First-principles data

r2SCANh predicts that Cd16Be7SnO24 (Pm) (no spin) has a theoretical band-gap energy of 0.0 eV. HSE06 gives TlMgAsO4·6H2O (Pmn21) a theoretical band-gap energy of 6.0 eV. r²SCAN gives Hf2 N4 Zr1 (Pnma, #62) a theoretical band-gap energy of 0.1 eV. an optimally tuned hybrid with spin-orbit coupling predicts that O5 P1 Sb1 (C2/c, #15) has a theoretical band-gap energy of 6.2 eV. HSE06 gives Cu1 Ge1 N1 O1 (Pmc2$_1$, #26) a theoretical band-gap energy of 2.3 eV. DD-r2SCANH predicts that Sc2Ti2O7 (C2/m) has a theoretical band-gap energy of 6.4 eV. DD-r2SCANH with spin-orbit coupling gives O3 Pb1 Te1 (P2$_1$/m, #11) a theoretical band-gap energy of 3.7 eV. Experiment gives SrO (Fm-3m) a band gap of 5.7 eV. DD-RSH-CAM with spin-orbit coupling gives NaCl-type SrO a theoretical band-gap energy of 6.4 eV. GW (G0W0 from r2SCAN) gives orthorhombic CaHfO$_3$ (Pnma, #62) (start: r²SCAN) a theoretical band-gap energy of 6.9 eV. As measured, BaNi2As2 (I4/mmm) has a band gap of 0 eV (metallic, no gap). r²SCAN predicts that ThCr2Si2-type BaNi$_2$As$_2$ has a theoretical band-gap energy of 0.0 eV. In experiments on As1 S1 (realgar, P21/c), the optical gap is 2.4 eV (photoconductivity). HSE06 gives As1 S1 (Pbcn, #60) a theoretical band-gap energy of 1.2 eV. HSE06 gives β-CrAsO$_4$ a theoretical band-gap energy of 4.3 eV. r²SCAN gives Sc5 Sn1 Te5 (C2/m, #12) a theoretical band-gap energy of 0.0 eV. HSE06 with spin-orbit coupling predicts that Pb1 Se2 Sr1 (P4/mmm, #123) has a theoretical band-gap energy of 0.5 eV. HSE06 gives Ba24 Nb15 O64 Ti1 (R3m, #160) a theoretical band-gap energy of 0.0 eV. HSE06 gives Al1 Cd1 S1 Sb1 (Pca2$_1$, #29) a theoretical band-gap energy of 1.9 eV. r²SCAN gives Cd16Be7RhO24 (P1) a theoretical band-gap energy of 0.2 eV. r²SCAN predicts that Na2 Zn3 (R-3m, #166) has a theoretical band-gap energy of 0.0 eV. r²SCAN gives As3 Ga5 Te3 (Pmm2, #25) a theoretical band-gap energy of 0.0 eV. an optimally tuned hybrid with spin-orbit coupling gives As8 B16 N1 P7 (I-4, #82) a theoretical band-gap energy of 1.9 eV. HSE06 predicts that Bi1 Gd1 Se3 (Pnma, #62) has a theoretical band-gap energy of 2.0 eV. r2SCAN+rVV10 gives Ga2 Sm1 (P6/mmm, #191) (remark: 4f levels left out) a theoretical band-gap energy of 0.0 eV. r2SCANh gives Hg2 Te3 Zn1 (Cc, #9) a theoretical band-gap energy of 0.7 eV. HSE06 gives K2 O5 Si2 (C2/c, #15) a theoretical band-gap energy of 5.9 eV. DD-RSH-CAM with spin-orbit coupling predicts that Cd1 Mg2 S2 Se1 (Cmc2$_1$, #36) has a theoretical band-gap energy of 4.2 eV. HSE06 gives MgHgSe2 (Pmn21) a theoretical band-gap energy of 1.3 eV. r2SCANh gives Ge1 O32 Ti7 Zn16 (C2, #5) a theoretical band-gap energy of 3.8 eV. HSE06 predicts that ScSbS3 (Pnma) has a theoretical band-gap energy of 2.1 eV. r2SCAN+rVV10 gives AgMo7Se16 (Cm) a theoretical band-gap energy of 0.2 eV. r²SCAN gives Al10 C20 N1 Zr40 (Amm2, #38) (nonmagnetic calculation) a theoretical band-gap energy of 0.0 eV. As measured, BeO (P63mc) has a band gap of 10.6 eV (wurtzite). GW (G0W0 from r2SCAN) predicts that wurtzite BeO (P6$_3$mc, #186) (start: r²SCAN) has a theoretical band-gap energy of 11.2 eV. r2SCANh gives Hf1 O16 Ti7 (Imm2, #44) (nonmagnetic calculation) a theoretical band-gap energy of 3.2 eV.